Formula, Space group, lab value, Functional, Remark, Formation energy [eV/atom]
Al4InRhY, "P4/mmm, tetragonal", -, r2SCAN+SOC, -, -0.66
Pb2Ge7Si3, "P3m1, trigonal", -, HSE06 hybrid DFT, -, 0.20
ZnHgSe2, "P3m1, trigonal", -, SCAN, doubtful: it includes the strain energy of another functional's geometry, -0.45
BaNbP2O8, C2/m, -, TM, -, -2.61
Ga3Al2N3O3, "Pmm2, orthorhombic", -, DFT (PBEsol), -, -1.48
GaAl2Zn3Ir6, "Immm, orthorhombic", -, MS-B86bl, -, -0.50
ScMgNS, "P4/mmm, tetragonal", -, LAK, -, -1.50
Sn3S4Se2, "C2/m, monoclinic", -, rVV10, -, -0.42
YbRu2Si2, I4/mmm, -, r2SCAN meta-GGA, -, -0.86
ZnCaO2, "R-3m, rhombohedral", -, HSE06 hybrid DFT, -, -2.12
AlAu3Pd4, "I4/mmm, tetragonal", -, r2SCAN meta-GGA, -, -0.38
SnHgCuAgS4, "I-4, tetragonal", -, r2SCAN meta-GGA, -, -0.37
Ba2Au, Cmce, -, HSE06 hybrid DFT, -, -0.49
SrH2PbO2BrCl, Cm, -, rMS-RPBEl, -, -1.46
In4Ca2S5O3, "Cm, monoclinic", -, DFT (PBEsol), -, -1.35
Al3Cu2NiScY2, "Amm2, orthorhombic", -, DFT-LDA, -, -0.53
Sc6AsPS4, "C2/m, monoclinic", -, HSE06 hybrid DFT, -, -1.93
Ru3Nb, "P6_3/mmc, hexagonal", -, MACE-MPA-0 (machine-learned potential), -, -0.15
GaAl4P2As3, R3m, -, r2SCAN meta-GGA, -, -0.63
CuHf2C, "P6_3/mmc, hexagonal", -, r2SCAN+SOC, -, -0.51
Ag2La, "I4/mmm, tetragonal", -, DFT (PBEsol), -, -0.21
SrHOBr, "P6_3mc, hexagonal", -, HSE06 hybrid DFT, -, -2.14
ZnCdSeTe, "I2_12_12_1, orthorhombic", -, DFT-LDA, doubtful: it includes the strain energy of another functional's geometry, -0.45
AlLa2SrN, "P4/mmm, tetragonal", -, HSE06 hybrid DFT, -, -0.69
SiC, "Pnnm, orthorhombic", SiC (phase not stated): formation enthalpy -66.2 kJ/mol (298 K), DFT-LDA, -, 0.10
V3CN2, "Immm, orthorhombic", -, DFT (PBEsol), -, -0.97
PtFe, "Pmma, orthorhombic", PtFe (P4/mmm): formation enthalpy -46 kJ/mol (high-temperature direct synthesis calorimetry), OFR2, doubtful: it includes the strain energy of another functional's geometry, -0.19
Ag2Co2Ba4CN, "I4/mmm, tetragonal", -, TM, -, -0.08
ZnIn2MgF6, "Fm-3m, cubic", -, PET-MAD-S 1.6 (machine-learned potential), -, -2.62
LuAcTe3, "Cmcm, orthorhombic", -, PET-MAD-S 1.6 (machine-learned potential), -, -1.72
VLiMgO4, "Cmcm, orthorhombic", -, MS0, -, -2.69
GeSi3, "I-42d, tetragonal", -, WC, doubtful: it includes the strain energy of another functional's geometry, 0.00